Calculated properties

r2SCAN+rVV10 predicts that Fe2PtAl3 (space group No. 123) ([100] axis strained by +2%, remaining dimensions unchanged) has a density of states within about 0.2 eV of the Fermi level of 0.671 states/eV per atom, a spin polarisation near the Fermi level of -42.20 % and a largest spin moment on one atom of 1.984 μB.

r2SCAN+D3(BJ) gives C10H11NTe (space group No. 2) (at 2 GPa) a volume of 9 Å³ per atom. In the lab, C10H11NTe (P-1) at ambient pressure shows a volume of 11.24 Å³/atom (294 K, diffraction).

HSE gives Cd2Hg2S3Se (space group Pm) a formation energy of -0.5 eV per atom.

optB88-vdW gives Mg4ZnGa (space group No. 123) (uniaxially strained by -1.5% along [100]) a density of states within about 0.2 eV of the Fermi level of 0.386 states/eV per atom.

HSE predicts that Mg2PN3 (space group Cmc21) (-2.4% uniaxial strain along [010]) has a theoretical smallest direct gap of 5.872 eV, an energy relative to the unstrained cell of 4.392 meV/atom and a uniaxial stress, positive in tension of -5.340 GPa.

GGA-PBEsol gives CuInSn (space group No. 166) (remark: without LO-TO splitting) a highest zone-center phonon of 181 cm⁻¹.

LDA predicts that Sc3Ir2Ag3 (space group No. 189) has a volume of 17 Å³ per atom.

MACE-MPA-0 (machine-learned potential) predicts that NaLuTe2 (space group No. 194) has a bulk modulus of 27 GPa.

r²SCAN predicts that PbPr2Sc2O7 (space group No. 139) (at 4 GPa) has a theoretical band gap of 0.1 eV.

BEEF-vdW predicts that YZnAl (space group No. 194) has a theoretical band gap of 0.0 eV.

rigid-ion Morse (force field) gives MgZnO2 (space group No. 122) ((001) plane strained biaxially by -0.75%) an energy relative to the unstrained cell of 0.298 meV/atom and a mean in-plane stress, positive in tension of -0.547 GPa.

r²SCAN gives Li2ZnTi3O8 (space group No. 198) ((001) plane strained biaxially by +1.6%) a lowest optical phonon at the zone centre (negative if imaginary) of 88.78 cm⁻¹, a mean electronic relative permittivity of 4.575 and a long-wavelength refractive index (mean over directions) of 2.139.